Calculated properties

When F₇NbSc (Imma) is calculated with HSE06+D3, the energy of formation is -3.5 eV/atom. When As₂CuFeMg (P3m1) is calculated with DFT (r2SCAN), the bulk modulus is 75 GPa. We ran r2SCAN+rVV10 on N₂S₂Y₂Zr (P2₁/m) and found that its net moment is 0.0 μB/atom. We ran DFT (r2SCAN) on L12 Pd3Sn (Pm-3m) and found that its density is 11.35 g/cm³, its energy above competing phases is -41 meV/atom, its cohesive energy is 4.39 eV/atom and its states at Fermi level is 0.21 per eV per atom. When CoCrIrPdPtZn₃ (P4/nmm) is calculated with DFT (r2SCAN), the volume is 14 Å³/atom. We ran r2SCAN+rVV10 on Rh₂S₆SiZn (P2₁/c) and found that its calculated least direct gap is 0.86 eV. As measured, MnNi3 (Pm-3m) has a volume of 11.60 Å³/atom (diffraction). We ran DFT (r2SCAN) on MnNi3 (P63/mmc) and found that its volume is 11 Å³/atom. We ran r2SCAN+rVV10 on CuInTe₄Zr (Pm) and found that its density is 6.15 g/cm³, its energy above competing phases is 63 meV/atom and its cohesive energy is 3.83 eV/atom. We ran DFT (r2SCAN) on ruthenium tetraboride (RuB₄) (P4₂/nmc) and found that its density is 6.14 g/cm³, its energy above competing phases is 177 meV/atom and its cohesive energy is 6.22 eV/atom. We ran r2SCAN+U on NiO₅Si₂ (P1) and found that its calculated least direct gap is 3.67 eV. When Co₂CrSi₂V (P-62m) is calculated with DFT (r2SCAN), the largest atomic moment is 2.74 μB, the magnetisation is 0.00 T, the size of the spin polarisation at Fermi level is 0.00 % and the lead of parallel spins over the best other order is -84 meV per magnetic atom. We ran DFT (r2SCAN) on a (210) slab of NbNiSi (Pnma) (treated as non-magnetic) and found that its work function is 4.6 eV.